First-principles data

At the r2SCANh level, Ca₂YSbO₆ in R3, #146 shows a net magnetization of 0.00 μ_B/atom.

At the r2SCAN+U+rVV10 level, CdMnWI₇ in C2/m, #12 shows a ρ of 5.62 g/cm3 and an energy relative to competing phases of 49 meV/atom.

According to HSE06, B1 CaS has a computed minimum vertical gap between the valence and conduction bands of 4.30 eV. When CaS (Fm-3m) is measured, the smallest direct gap is 5.3 eV.

According to r2SCAN, Cs₂PtAu₂(CN)₆ in C2/m, #12 has an average volume per atom of 23.6 Å^3/atom.

According to r2SCAN, EuIr₃P in P4/nmm, #129 has a net magnetization of 0.00 μ_B/atom.

According to r2SCAN, MgNi₂WN₄ in I4/mmm, #139 has a ρ of 8.54 g/cm3, an energy relative to competing phases of 272 meV/atom, an atomisation energy per atom of 5.04 eV/atom and a total density of states (TDOS) at E_F of 0.22 per eV per atom.

At the r2SCAN+rVV10 level, K₂RhTe₂ in Immm, #71 (remark: the magnetic order is undecided) shows a maximum magnetic moment on an individual atom of 0.65 μB, a μ_0M of 0.07 T, a magnitude of the spin polarization at the Fermi level of 83 % and an energy advantage of parallel spin alignment over the best alternative arrangement of 1 meV per magnetic atom.

According to r2SCAN, LiRaSF in Cmcm has a ρ of 5.69 g/cm3 and an atomisation energy per atom of 4.38 eV/atom.

According to PBEsol, Ti₂NbRu in P4/mmm, #123 has a ρ of 7.79 g/cm3 and a total density of states (TDOS) at E_F of 1.03 per eV per atom.

According to r2SCAN, ThCoSn in P6̄2m, #189 has a bulk modulus B of 117 GPa.

At the PBE level, BaNdTi₂O₆ in P4/mmm, #123 shows an average volume per atom of 12.5 Å^3/atom.

At the r2SCAN, from the elastic constants level, RbV₂HTe₂ in P4/mmm, #123 shows a polycrystalline P-wave velocity V_P of 3.67 km/s, a shear-wave speed in the polycrystal of 2.25 km/s and a Debye temperature (T_D) derived from the elastic tensor of 254 K.

At the HSE06 level, BiSbBr2 in C2/m shows a computed energy gap of 0.98 eV.

At the r2SCAN+D4 level, SbF3 in Pnma shows an average volume per atom of 15.7 Å^3/atom. In experiments on SbF3 (Ama2), the volume is 16.76 Å³/atom (diffraction).

According to r2SCAN, BaTi3Pb5 in P6/mmm (no spin) has an average volume per atom of 26.3 Å^3/atom.

According to r2SCAN, NaPt₃B in P6/mmm, #191 has a net magnetization of 0.00 μ_B/atom.

According to r2SCAN, Rh₃B in Pnma, #62 has a formation enthalpy of -0.20 eV/atom.

At the r2SCAN+rVV10 level, LiMnSbTe3 in Cm shows a maximum magnetic moment on an individual atom of 4.39 μB, a μ_0M of 0.00 T and an energy advantage of parallel spin alignment over the best alternative arrangement of -14 meV per magnetic atom.

According to r2SCAN, Cs₄Si₅ in Cm, #8 (without spin polarization) has a formation enthalpy of -0.07 eV/atom.

At the the Hubbard-I limit (on PBEsol, with multiplets scaled as the lanthanides' are) level, UNbN₂ in R3̄m, #166 shows a valency of the f-element ion within the Hubbard-I approximation of 4 and an energy cost of promoting an electron from the occupied bands into the f states within Hubbard-I of 0.0 eV.

According to LDA against the same mixture, Dy3TiBi5 in P63/mcm (compare: mixture) has a ΔE_LDA vs. competing-phase mixture of 17 meV/atom.

According to PBEsol+DMFT at 600 K, FeVO4 in Cmcm has a magnetic-ion contribution to the states at the poorer edge of that gap of 4 %.

At the PBEsol level, BaSrTe₄ in I422, #97 shows a net magnetization of 0.00 μ_B/atom.

At the r2SCAN level, Li₃Ni₃SnGe in R3m, #160 shows an average volume per atom of 12.5 Å^3/atom.

At the r2SCAN level, NaSr₄N₂I₃ in R3̄m, #166 shows an average volume per atom of 27.9 Å^3/atom.

According to r2SCAN, Mn₂Se₂S in Fddd, #70 has a formation enthalpy of -0.81 eV/atom.

According to r2SCAN, double perovskite Sr₂AlTaO₆ in Fm3̄m, #225 has an average sound velocity v_m of 4.66 km/s, a highest acoustic velocity v_max over all propagation directions of 7.36 km/s, a minimum acoustic velocity v_min over all propagation directions of 3.89 km/s, a characteristic acoustic impedance of the polycrystalline material of 48.4 MRayl and a Cahill–Watson–Pohl κ_L,min at T = 300 K of 1.32 W/m·K.

According to HSE06, ThTeSe in P2₁3, #198 has a computed minimum vertical gap between the valence and conduction bands of 2.42 eV.

According to r2SCAN, LuNb₃O₆ in R3̄, #148 has an average volume per atom of 14.3 Å^3/atom.

At the PBE level, half-Heusler HfRhSb in F-43m shows a ρ of 10.69 g/cm3, an energy relative to competing phases of -265 meV/atom and an atomisation energy per atom of 5.86 eV/atom.

At the r2SCAN+U level, TiTcO4 in Cmmm shows a ρ of 5.38 g/cm3 and an energy relative to competing phases of 11 meV/atom.

According to r2SCAN, NaIrIn₄ in Fmmm, #69 has a net magnetization of 0.00 μ_B/atom.